Compound	Symmetry	Case	Functional	Remark	Maximum zone-center phonon frequency (no LO-TO splitting) [cm^-1]	expt.
PdCuSbO	P4/nmm	-	HSE06	without LO-TO splitting	526	-
LaTeSe2O	P4/nmm	-	SevenNet-l3i5 (machine-learned potential)	without LO-TO splitting	417	-
Al2NiRh	Cmmm	-	r2SCAN	without LO-TO splitting	365	-
thortveitite-type In2Ge2O7	C2/m	+2.4% shear strain between [100] and [010]	PBEsol	without LO-TO splitting	979	-
CuCo2Nb	Fm-3m	on the lattice of NbCo2Al	PBEsol	without LO-TO splitting	220	-
AgMgCsTe2	Cmme	-	r2SCAN	without LO-TO splitting	290	-
chalcopyrite zinc tin diphosphide	I-42d	+2.4% biaxial strain in the (100) plane	r2SCAN	without LO-TO splitting	344	-
Sc6SbAs3Se2	C2	-	PBEsol	without LO-TO splitting	276	-
ordered Nb0.25Ta0.75	Immm	at 8 GPa	r2SCAN	without LO-TO splitting	206	-
Al4S4TeSe	Cm	-	HSE06+D3(BJ)	without LO-TO splitting	508	-
MnSi (manganese silicide)	Pm-3m	-	PBEsol	without LO-TO splitting	361	MnSi (P213): highest zone-centre phonon = 452 cm⁻¹ (single crystal, 17 K, Raman scattering)
RhAgS2	R-3m	-	SOGGA	without LO-TO splitting	409	-
KLaGe2O6	Imm2	-	LDA	without LO-TO splitting	785	-
NaLi2Zr3Rh3Sn3	Imm2	at 3 GPa	PET-MAD-S 1.6+D3(BJ) (machine-learned potential)	without LO-TO splitting	385	-
SnNi6V	P4/mmm	-	PET-OMat-S (machine-learned potential)	without LO-TO splitting	280	-
LiAg5	Pmmm	on the lattice of Ag5Cu	MACE-MPA-0 (machine-learned potential)	without LO-TO splitting	310	-
AgCu2Sn	Ama2	-	PBEsol	without LO-TO splitting	201	-
BAl3N3P	Amm2	-	HSE06	without LO-TO splitting	836	-
Al2Ti5	C2/m	-	r2SCAN	without LO-TO splitting	328	-
Zn2Mg2S3Te	Cmmm	on the lattice of Mg2Cd2S3Te	PET-OMat-S (machine-learned potential)	without LO-TO splitting	249	-
HgZn4S4Te	R3m	-	PET-MAD-S 1.6+D3(BJ) (machine-learned potential)	without LO-TO splitting	341	-
HfIn2CdO6	R3	on the lattice of CdIn2GeO6	PBEsol	without LO-TO splitting	690	-
Ni5Mo	Cmmm	at 2 GPa	EAM (force field)	without LO-TO splitting	317	-
AlIn3SbP3	Pmm2	-	PBEsol	without LO-TO splitting	391	-
GaCoRuTi	F-43m	at 2 GPa	HISS	without LO-TO splitting	292	-
AlCaAs	I4/mmm	-	PET-OMAD-S (machine-learned potential)	without LO-TO splitting	281	-
rock-salt ZrC	Fm-3m	+2% uniaxial strain along [111], other dimensions held	HSE06	without LO-TO splitting	406	unstrained ZrC (Fm-3m): zone-centre TO phonon = 13 THz (zone-centre optical mode, TO and LO not distinguished)
Ir3CoW2	R-3m	on the lattice of Nb2CoIr3	HSE06	without LO-TO splitting	368	-
CaCu2Sn2	C2/m	-1.5% uniaxial strain along [001]	HSE06	without LO-TO splitting	221	-
Y2H2ClI3	P3m1	-	PET-OMat-S+D3(BJ) (machine-learned potential)	without LO-TO splitting	989	-
Cs5H4F	R-3m	-	r2SCAN+D3(BJ)	without LO-TO splitting	737	-
ZnMn3C	Pm-3m	-1.2% biaxial strain in the (110) plane	PBEsol	without LO-TO splitting	786	-